SnZnLa in Ima2, +0.8% uniaxial strain along [010]
functional: GGA-PBEsol
cell length a: 4.703 Å
cell length b: 8.090 Å
lattice parameter c: 7.910 Å
theoretical density: 7.129 g/cm³
average nearest-neighbor distance ⟨d_NN⟩: 2.819 Å
minimum first-shell coordination distance d_min of Zn: 2.555 Å

hcp metallic lithium in P63/mmc, +2% uniaxial strain along [11-20]
functional: AM05
DOS within ~0.2 eV of E_F: 0.493 states/eV per atom
mean Fermi velocity ⟨v_F⟩: 7.613 10⁵ m/s

TiSi4C5 in R3m
functional: SevenNet-l3i5 (machine-learned potential)
atomic volume: 11.0 Å³ per atom

TaMoS4, sheet, +1.5% biaxial strain in its plane
functional: GGA-PBE
DOS within ~0.2 eV of E_F: 0.420 states/eV per atom
elastic strain energy: 6.397 meV per atom
mean normal membrane stress (tension positive): 2.190 N/m

ordered CdS0.5Se0.5 in P4/mmm, at 6 GPa
functional: DFT-LDA
volume strain ε_V: -5.912 %

rock-salt titanium mononitride, -0.5% uniaxial strain along [001]
functional: DFT-LDA
atomic volume: 9.1 Å³ per atom
measured: unstrained TiN (Fm-3m): volume = 9.49 Å³/atom (diffraction)

SnBaO2 in R3m
functional: SevenNet-0 (machine-learned potential)
atomic volume: 21.9 Å³ per atom

CuPtNb2 in P4/mmm, on the lattice of Zr2PtCu
functional: GGA-PBE
average nearest-neighbor distance ⟨d_NN⟩: 2.848 Å
mean bond length between the Nb site and its 14 nearest neighbours: 3.061 Å

lonsdaleite (C) in P63/mmc
functional: rev-vdW-DF2
atomic volume: 5.7 Å³ per atom
measured: volume = 5.66 Å³/atom (diffraction)

lutetium scandate in R3m
functional: GGA-PBEsol
second-order elastic constant C44: 68.63 GPa
polycrystalline Poisson's ratio ν (Hill average): 0.334
polycrystalline longitudinal sound velocity: 6.058 km/s
v_t (polycrystal): 3.025 km/s
Debye temperature from elastic constants: 432.1 K

Mg3ZnO4 in Imm2, +2% uniaxial strain along [100], other dimensions held
functional: GGA-PBEsol
calculated minimum direct band gap: 2.651 eV

ordered CdSe0.25S0.75 in P-43m
functional: GGA-PBEsol
remark: without LO-TO splitting
highest-frequency Γ mode without LO–TO splitting: 277 1/cm

SnTiBa2O6 in P4/mmm, -2.4% biaxial strain in the (100) plane
functional: GGA-PBE
remark: doubtful
elastic strain energy: 16.24 meV per atom

dicalcium nitride in R-3m
functional: r2SCAN+D3(BJ)
formation energy from the elements: -0.95 eV/atom

ordered Ge0.5Si0.5C in P-6m2, at 4 GPa
functional: PBE+D2
atomic volume: 13.3 Å³ per atom

RuMoN2 in P-6m2, on the lattice of TiMoN2
functional: PBE+D2
calculated band-gap energy: 0.00 eV

BiSbI6, sheet, +2% uniaxial strain along a shortest lattice vector
functional: revPBE
E_vac − E_VBM: 6.37 eV

ordered W0.5Mo0.5C in P63/mmc, +0.75% biaxial strain in the (0001) plane
functional: GGA-PBEsol
calculated band-gap energy: 0.00 eV
measured: unstrained W0.5Mo0.5C (hexagonal, P-6m2): band gap = 0 eV (a metal, no gap)

Cd2Ge2N3Cl3 in R3
functional: SevenNet-0 (machine-learned potential)
min. optical phonon freq. at Γ (imag. as negative): 46.49 1/cm

CuSr2Cl4I2 in I4/mmm, at 1.5 GPa
functional: GGA-PBE
atomic volume: 31.4 Å³ per atom

YSbTe4 in P-6m2
functional: PBE+D3(BJ)
calculated band-gap energy: 0.00 eV

ordered In0.5Ga0.5S, two-dimensional structure, on the lattice of InGaSe2
functional: GGA-PBEsol
average electron effective mass: 0.20 mₑ

SnAl4Cu4Pd in Cm, +1.5% biaxial strain in the (001) plane, other dimensions held
functional: GGA-PBEsol
average nearest-neighbor distance ⟨d_NN⟩: 2.507 Å
minimum first-shell coordination distance d_min of Al: 2.417 Å
d_max from Al to its first coordination shell: 3.184 Å

scandium niobate in P-4m2
functional: SCAN
calculated minimum direct band gap: 2.594 eV
measured: ScNbO4 (monoclinic wolframite-type, P2/c): band gap = 4.8 eV (powder, UV-vis diffuse reflectance)